With DFT (LDA), we obtain for a N-on-C substitution in TiTaC₂ (I4₁/amd, tetragonal) (sublattice concentration 1/16) (remark: doubtful: it includes the strain energy of another functional's geometry) a substitution energy of -2.53 eV. With DFT (r2SCAN), we obtain for a B-on-C substitution in Ti₃AuC (Pm3̄m, cubic) (sublattice concentration 1/8) a density of states within about 0.4 eV of the Fermi level of 0.555 states/eV per atom. With DFT (r2SCAN), we obtain for CaYPt₂ (P4/mmm, tetragonal) a density of states within about 0.2 eV of the Fermi level of 0.397 states/eV per atom and a mean Fermi velocity of 8.017 10⁵ m/s. With DFT-PBEsol, we obtain for neutral antisite In on the Rh sublattice in Zr₂Rh₂In (P4/mbm, tetragonal) (relative to the pure elements, supercell of 30 atoms) (remark: doubtful) a defect formation energy of 1.26 eV. Calculations on P substituting for Se in Zn7S4Se3 (R3) (1 in 6) with DFT (r2SCAN) yield a lattice constant a of 10.24 Å, a lattice constant c of 9.543 Å, a mean distance from the doped site to its 4 nearest neighbours of 2.306 Å and a change in volume per atom of -0.956 %. Calculations on Au7Sb3 (C2/m) with PET-OMAD-S (machine-learned potential) yield a bulk modulus of 117 GPa. With DFT-PBEsol, we obtain for Rh₄Co(001) surface (C2/m, monoclinic) (thickness t = 16.8 Å) a net moment of 0.40 μB/atom. Calculations on Sb substituting for W in WPt2 (Immm) (1 in 9) with r2SCAN+SOC yield a density of states within about 0.4 eV of the Fermi level of 0.495 states/eV per atom. Calculations on TiIrPdCu(110) surface (F4̄3m, cubic) (thickness t = 6.4 Å) with r2SCAN+SOC yield a density of states within about 0.2 eV of the Fermi level of 0.500 states/eV per atom. Calculations on As substituting for N (4-fold site) in Hf2N2O (P21/m) (1 in 16) with DFT (r2SCAN) (remark: doubtful: two programs disagree under PBEsol) yield a substitution energy of 3.25 eV. Calculations on ZnW₈N₉ (R3m, rhombohedral) (pair in the close arrangement) with N12 (remark: doubtful: it includes the strain energy of another functional's geometry) yield an interaction energy of the pair (negative for attraction) of 0.354 eV. Experimentally, W (Pm-3n) has a volume of 16.42 Å³/atom (diffraction). Calculations on wolfram (W) (Pm3̄n, cubic) with EAM (force field) yield a volume of 15.2 Å³/atom. With hybrid DFT (HSE06), we obtain for Cd4OS3 (Pmn21) a theoretical band gap of 1.79 eV. Calculations on a P-on-S substitution (site 2 of 3) in Ga₆Al₂Se₅S₃ (P3m1, trigonal) (sublattice concentration 1/9) with DFT (LDA) (remark: doubtful: it includes the strain energy of another functional's geometry) yield a substitution energy of 1.93 eV. Calculations on IrPd (Fddd, orthorhombic) with DFT (r2SCAN) yield a lattice constant a of 5.469 Å, a lattice constant b of 5.472 Å, a lattice constant c of 7.703 Å, a density of 17.21 g/cm³, a mean distance to the nearest neighbour of 2.729 Å and a mean distance from Pd to its 12 nearest neighbours of 2.731 Å. With vdW-DF3-opt2, we obtain for Zr₂Pd₄ZnAl(101̄0) surface (P3̄m1, trigonal) (thickness t = 11.1 Å) (remark: doubtful: it includes the strain energy of another functional's geometry) a surface energy of 2.16 J/m2. Calculations on Cl substituting for S (2-fold site) in InAlS2 (C2/m) (1 in 16) with hybrid DFT (HSE06) yield a substitution energy of -0.23 eV. With DFT-PBEsol, we obtain for a neutral Sr monovacancy in SrCuSi₃ (I4mm, tetragonal) (supercell of 25 atoms) a density of states within about 0.4 eV of the Fermi level of 0.286 states/eV per atom. Calculations on Pt₂Ni₅Ga₂ (C2/m, monoclinic) with BEEF-vdW yield a density of states within about 0.2 eV of the Fermi level of 1.110 states/eV per atom. With GW (G₀W₀@PBEsol), we obtain for an ultrathin sheet of CoSI (C2/m, monoclinic) (1 ML) a theoretical smallest direct gap of 1.429 eV. Calculations on a neutral Mg monovacancy (14-fold site) in Sr₄Mg₃Al (P4/mmm, tetragonal) (relative to the pure elements, supercell of 32 atoms) with AM05 (remark: doubtful: it includes the strain energy of another functional's geometry) yield a defect formation energy of 1.04 eV. Calculations on a Rh-on-Si substitution in davemaoite (monocalcium silicate) (Pm3̄m, cubic) (sublattice concentration 1/8) with r2SCAN+D3(BJ)-ATM yield a substitution energy of 7.97 eV. Calculations on a (100) surface slab of IrZn₈ (~8 Å thick ({110} of the parent cubic lattice), outermost Zn replaced by Hg) with optPBE-vdW yield a work function of 4.50 eV. Calculations on a Zr-on-Sc substitution (site 2 of 3) in Sc₃Se₂ (Pnma, orthorhombic) (sublattice concentration 1/24) with DFT-PBEsol yield a substitution energy of 0.36 eV. Calculations on Sc3Ru2Au (P4/mmm) with DFT (LDA) yield a density of states within about 0.4 eV of the Fermi level of 0.454 states/eV per atom. Calculations on the (100) surface of Pd8SnAs2 (P-1) (4.5 Å film) with BEEF-vdW yield a work function of 4.88 eV. With DFT-PBEsol, we obtain for a neutral Zn-on-Al antisite in Zn2InAl3O8 (R-3m) (28-atom cell) a net spin moment of the cell of 0.999 μB and a largest spin moment on one atom of 0.143 μB. Calculations on MgPt₂Al(110) surface (P4/mmm, tetragonal) (thickness t = 4.1 Å) with hybrid DFT (HSE06) yield a density of states within about 0.2 eV of the Fermi level of 0.373 states/eV per atom. With hybrid DFT (HSE06), we obtain for NaZn₂GaO₄ (I4̄2m, tetragonal) an energy of formation of -1.73 eV/atom. Calculations on neutral interstitial Cu in InGa₃As₃Sb (Amm2, orthorhombic) (supercell of 32 atoms) with DFT (LDA) yield a theoretical gap between filled and empty levels of 0.000 eV. With mBEEF, we obtain for YSc₂H₃I₆ (Cm, monoclinic) (remark: doubtful) a mean electron mass of 1.48 m_e. With PET-MAD-S 1.6 (machine-learned potential), we obtain for LaYAg2 (Fm-3m) a volume of 25.9 Å³/atom.